First-principles data

PBEsol+DMFT predicts that CaNi2Ga (P63/mmc) has a calculated bandgap energy of 0.00 eV.

MS2 gives AgAlCd<sub>2</sub>Se<sub>4</sub> (I-42m) a calculated bandgap energy of 1.16 eV.

HSE06 gives Al<sub>3</sub>O<sub>2</sub>SY<sub>9</sub> (P-3m1) (+1.5% uniaxial strain along [0001]) a calculated bandgap energy of 0.00 eV.

LMBJ predicts that tetragonal S<sub>2</sub>Si (+1.2% shear strain between [110] and [001]) has a calculated bandgap energy of 4.24 eV.

HISS gives Ni<sub>3</sub>Si (Fm-3m) (on the lattice of Mn3Si) a calculated bandgap energy of 0.00 eV. When unstrained Ni3Si (Pm-3m) is measured, the band gap is 0 eV (metallic, no gap).

HSE06 gives SrHfO3 (Cmcm) a calculated bandgap energy of 5.55 eV. As measured, SrHfO3 (cubic perovskite, Pm-3m) has a band gap of 6.1 eV.

HISS predicts that CH<sub>6</sub>BF<sub>4</sub>N<sub>3</sub> (R3m) has a calculated bandgap energy of 8.28 eV. As measured, it has an optical gap of 6.42 eV (UV transmission cut-off edge).

SOGGA11 predicts that AlCu<sub>4</sub>Zn (P-1) has a calculated bandgap energy of 0.00 eV.

HSE06 predicts that O<sub>6</sub>Sr<sub>2</sub>VY (P2<sub>1</sub>/c) (at 8 GPa) has a calculated bandgap energy of 3.19 eV.

r2SCANh predicts that CsTmS2 (R-3m) (+2% biaxial strain in the (0001) plane) has a calculated bandgap energy of 0.00 eV.

TPSSh predicts that CsAlSe2 (Immm) (at 8 GPa) has a calculated bandgap energy of 2.99 eV.

r2SCANh gives LiNbFeSn (F-43m) (+1% biaxial strain in the (001) plane, other dimensions held) a calculated bandgap energy of 1.30 eV.